crystal; symmetry; case; method; remark; result; measured
HfZr5N6; C2/m; -; LDA; -; DOS near EF (about ±0.4 eV) 0.318 states/eV per atom; -
Fe2B(101); #140; thickness t = 6.4 Å; PBE; -; net spin moment 1.43 μB per atom; -
In5As3Sb2; #44; -; PBE; -; E_f -0.18 eV per atom; -
AlGaScN3; #44; -; r2SCAN+rVV10; -; "calculated maximum bandgap in the neighbourhood of the Fermi energy 2.094 eV; calculated gap between the highest occupied and lowest unoccupied levels 2.094 eV"; -
Ga2In4Se5S; #8; nanosheet, number of layers: 1; LDA; doubtful; valence band maximum below the vacuum level 6.02 eV; -
zinc-blende HgTe; -; -; PET-OMat-S+D3(BJ) (machine-learned potential); -; mean atomic volume 35.2 Å³/atom; volume 33.50 Å³/atom (diffraction)
o-HfO2(100); #29; thickness t = 10.5 Å; LDA; -; calculated electronic band gap 3.94 eV; bulk HfO2 (phase not stated): band gap 5.8 eV
GeSiO4; #65; -; HSE06@PBE; -; calculated lowest direct bandgap 4.643 eV; -
TiCoSb; R3m; neutral Co-on-Ti antisite, under -2% of biaxial strain in the (111) plane (on the ordered crystal's own axes), 24-atom cell; r²SCAN; -; "calculated maximum bandgap in the neighbourhood of the Fermi energy 0.321 eV; calculated gap between the highest occupied and lowest unoccupied levels 0.321 eV"; -
CdHgZnS3; P3m1; neutral Hg-on-Zn antisite, under +2% of biaxial strain in the (0001) plane (on the ordered crystal's own axes), 24-atom cell, from the pure elements; PET-OMat-S (machine-learned potential); -; formation energy E_f 1.09 eV; -
wurtzite SiC; -; N-on-C substitution (NC), (0001)-oriented, in-plane biaxial strain of +1.5%, 1 of 18 sites doped; PBE; -; "unit-cell edge length a 3.136 Å; cell parameter along the c axis 5.047 Å; average nearest-neighbor distance at the 4-coordinate dopant site 1.940 Å; relative change in mean atomic volume -0.500 %"; -
ZnGeN2(010); #14; thickness t = 15.9 Å; HSE06@PBE; -; CBM depth below vacuum 3.91 eV; -
BiSbTe3; P21/m; sheet, 2 layers; PBE+D3(BJ); -; "avg. NN distance rNN 3.030 Å; distance between the outermost atomic planes 17.54 Å; average spacing between adjacent layers 10.07 Å"; -
Mo4SSe4Te3; Pm; -; rev-vdW-DF2; -; directionally averaged hole effective mass (harmonic mean) 1.428 m0; -
CdAu2NaGe2; #44; -; PBEsol; -; bulk modulus K 72 GPa; -
ScInN2; P3m1; (11-20) surface, 7.1 Å film; PBE; doubtful: it includes the strain energy of another functional's geometry; surface formation energy 1.41 J m⁻²; -
AlSe; #12; nanosheet, number of layers: 4; MACE-MPA-0+D3(BJ) (machine-learned potential); -; cleaving energy 0.29 J m⁻²; -
zincblende MgSe(110); -; thickness t = 10.5 Å; PBEsol+D3; -; CBM depth below vacuum 3.62 eV; -
Na4KCl5; #12; neutral O in an interstitial position (O_i), 30-atom supercell, referenced to the pure elements; MACE-MPA-0 (machine-learned potential); -; formation energy E_f 0.91 eV; -
Ga2FeMoGe2; #115; -; LDA; -; "unit-cell edge length a 3.971 Å; cell parameter along the c axis 5.776 Å; crystal density 7.958 g/cm3; avg. NN distance rNN 2.496 Å; mean nearest-neighbour (NN) distance of molybdenum for a coordination number of 12 2.658 Å"; -
SiSn; #38; -; PBEsol; -; mean atomic volume 26.8 Å³/atom; -
InNi2Zr2(100); #127; thickness t = 3.6 Å; SevenNet-l3i5 (machine-learned potential); -; surface formation energy 1.49 J m⁻²; -
YLaS3(11-20); #156; thickness t = 4.5 Å; PBEsol; -; "avg. NN distance rNN 2.624 Å; film thickness t from the outermost nuclear positions 3.080 Å; minimum nearest-neighbour distance 2.568 Å"; -
3R-MoSSe; R3m; sheet, 4 layers; PBE+D3(BJ); doubtful; valence band maximum below the vacuum level 3.62 eV; -